Calculated properties

Task: estimate the GAM result for B substituting for C (4-fold site) in SnSi7C2Ge6 (Cm) (1 in 6).
Answer: computed E_gap (HOMO-LUMO) 0.000 eV

Task: estimate the HSE06+D3 result for a sulfur atom occupying an oxygen lattice site (S_O) in rhombohedral YOCl (yttrium oxychloride) (R-3m) (1-in-8 replacement).
Answer: cell parameter a 3.870 Å, c-axis length 28.37 Å, doped-site bond distance d_avg, averaged over the 4 nearest neighbours 2.500 Å and relative change in mean atomic volume 5.048 %

Q: What does PBEsol+DMFT give for tetragonal AgNi6Ir (P4/mmm)?
A: The maximum PM-phase persistent d-shell moment is 0.374 μ_B, the largest instantaneous d-shell moment m_inst is 1.050 μ_B and the mass enhancement factor is 1.817.

Q: What does EV93 give for a neutral boron interstitial defect (B_i) in hexagonal Sc8Te (P-62m) (27 atoms per supercell)?
A: The density of states N(E) averaged over approximately E_F ± 0.4 eV is 1.112 states/eV per atom.

Q: What does hybrid DFT (HSE06) give for the (100) surface of tetragonal Cu2RhSc (I4/mmm) (3.7 Å thick layer)?
A: The work function is 3.3 eV.

Task: estimate the HSEsol result for orthorhombic Ga2CuAsSe2 (Cmc2_1).
Answer: computed minimum direct band gap 0.829 eV

Q: What does DFT (r2SCAN) give for monoclinic Rh7Nb3 (C2/m)?
A: The cell parameter a is 14.19 Å, the b lattice parameter is 3.894 Å, the c-axis length is 5.491 Å, the crystal density is 11.22 g/cm3, the ⟨d_NN⟩ is 2.677 Å and the β (conventional cell) is 103.1 deg.

Q: What does hybrid DFT (HSE06) give for a neutral xenon interstitial defect (Xe_i) in monoclinic YKRb2F6 (40 atoms per supercell)?
A: The computed largest gap near E_F is 7.843 eV and the computed E_gap (HOMO-LUMO) is 7.843 eV.

Q: What does DFT-PBEsol give for tetragonal In3Hg2Li3S8 (P-4)?
A: The E_form is -0.8 eV atom⁻¹.

Q: What does DFT (r2SCAN) give for a lanthanum atom occupying a tungsten lattice site (La_W) in cubic Al12W (Im-3) (1-in-4 replacement)?
A: The cell parameter a is 7.639 Å, the doped-site bond distance d_avg, averaged over the 12 nearest neighbours is 3.010 Å and the relative change in mean atomic volume is 4.042 %.

Q: What does DFT (r2SCAN) give for the (100) surface of tetragonal AgLaMgSi2 (I-4m2) (8.5 Å thick layer)?
A: The ⟨d_NN⟩ is 2.617 Å, the film thickness (nucleus to nucleus) is 7.238 Å and the minimum interatomic distance is 2.337 Å.

Task: estimate the DFT (r2SCAN) result for orthorhombic Bi2GaZr3Ta2Hf (Amm2) (remark: doubtful: the reference from which the result counts may be unsound).
Answer: mixing enthalpy with respect to P-62m Hf3Zr3GaBi2 and P-62m Ta3Zr3GaBi2 -4.610 meV/atom

Task: estimate the HISS result for the (110) surface of Fr2RbLuF6 (Fm-3m) (13.6 Å film) (remark: doubtful: it includes the strain energy of another functional's geometry).
Answer: specific surface energy 0.2 J m-2

Q: What does r2SCAN+D3(BJ) give for the (110) surface of monoclinic V2Y2O7 (C2/m) (5.3 Å thick layer) (remark: doubtful: it includes the strain energy of another functional's geometry)?
A: The specific surface energy is 1.3 J m-2.

Q: What does DFT (r2SCAN) give for Bi substituting for As (site 1 of 3) in La2RhCo3As4 (C222) (1 in 12)?
A: The substitution energy E_sub is 2.2 eV.

Q: What does hybrid DFT (HSE06) give for monoclinic Fr3HBrF (C2/m)?
A: The crystal density is 5.285 g/cm3, the ⟨d_NN⟩ is 3.208 Å, the cell parameter a is 23.94 Å, the b lattice parameter is 4.723 Å, the c-axis length is 9.090 Å and the β (conventional cell) is 109.9 deg.

Q: What does DFT-PBEsol give for rhombohedral MoNa3O3F3 (R3)?
A: The cell parameter a is 5.626 Å, the c-axis length is 14.61 Å, the crystal density is 3.358 g/cm3, the ⟨d_NN⟩ is 2.026 Å and the Na–neighbour distance averaged over the 6 closest atoms is 2.364 Å.
When MoNa3O3F3 (R3) is measured, a = 5.631, c = 14.546 Å (diffraction).

Q: What does PET-OMat-S (machine-learned potential) give for tetragonal CuCo4Ti5 (P4/mmm)?
A: The G_VRH is 47.45 GPa, the VRH Young's modulus is 128.5 GPa, the C11 is 193.0 GPa, the C12 is 120.5 GPa, the C13 is 124.2 GPa and the C33 is 192.1 GPa.

Q: What does hybrid DFT (HSE06) give for the (11-20) surface of Bi2SbTe (R-3m) (13.8 Å film)?
A: The computed bandgap energy is 0.0 eV.

Task: estimate the hybrid DFT (HSE06) result for Cd substituting for Sn in ilmenite-type ZnSnO3 (R-3) (25% Cd).
Answer: cell parameter a 5.314 Å, c-axis length 14.15 Å, doped-site bond distance d_avg, averaged over the 6 nearest neighbours 2.173 Å and relative change in mean atomic volume 1.006 %

Q: What does DFT-PBEsol give for Au5Al (P-62m) (remark: doubtful: the k-mesh, or the interpolation on it, may be too coarse)?
A: The density of states N(E) averaged over approximately E_F ± 0.2 eV is 0.297 states/eV per atom.

Q: What does r2SCAN+rVV10 give for a neutral oxygen vacancy defect (v_O) (site 2 of 2) in tetragonal IrRuLa2P2O2 (P-4m2) (pure-element reservoirs, 32-atom supercell)?
A: The E_form is 5.9 eV.

Q: What does DFT-PBEsol give for orthorhombic Ni3Pd2GeSi3 (Amm2)?
A: The Debye temperature Θ_D from the average sound velocity is 340.7 K.

Q: What does PET-MAD-S 1.6 (machine-learned potential) give for Sc3Ru2Ga (P4/mmm)?
A: The lowest Γ-point phonon frequency excluding acoustic modes (imaginary reported as negative) is 92.61 cm⁻¹.

Q: What does DFT (r2SCAN) give for a tungsten atom occupying a niobium lattice site (W_Nb) in orthorhombic PdNb2 (Fmmm) (1-in-18 replacement)?
A: The cell parameter a is 3.595 Å, the b lattice parameter is 4.268 Å, the c-axis length is 13.05 Å, the doped-site bond distance d_avg, averaged over the 12 nearest neighbours is 2.880 Å and the relative change in mean atomic volume is -0.497 %.

Q: What does rVV10 give for a freestanding sheet of monoclinic ordered ZrS1.75Se0.25 (Cm) (2 monolayers)?
A: The cleaving energy is 0.4 J m-2.

Task: estimate the DFT (r2SCAN) result for a freestanding sheet of As2O3 (arsenic(III) oxide).
Answer: computed largest gap near E_F 4.216 eV and computed E_gap (HOMO-LUMO) 4.216 eV

Task: estimate the DFT-PBEsol result for the (100) surface of CoTeO3 (Pnma) (12.0 Å film) (remark: not the ground state).
Answer: specific surface energy 0.5 J m-2

Task: estimate the DFT (r2SCAN) result for Se substituting for P in Cs2PtP2 (C2/c) (1 in 12).
Answer: total spin magnetic moment of the cell 0.999 μ_B and highest spin magnetic moment among all atomic sites 0.273 μ_B

Q: What does vdW-DF3-opt2 give for the (110) surface of MgPtAs (F-43m) (6.4 Å film) (remark: doubtful: it includes the strain energy of another functional's geometry)?
A: The specific surface energy is 1.1 J m-2.

Task: estimate the hybrid DFT (HSE06) result for the (110) surface of K2LiInAs2 (Cmce) (4.9 Å film).
Answer: ionization potential (IP) 3.5 eV

Q: What does rVV10 give for tetragonal CoIr (I4_1/amd)?
A: The density of states N(E) averaged over approximately E_F ± 0.2 eV is 1.249 states/eV per atom, the mean Fermi velocity ⟨v_F⟩ is 3.712 10⁵ m/s, the spin polarization near the Fermi level is -20.09 % and the highest spin magnetic moment among all atomic sites is 0.705 μ_B.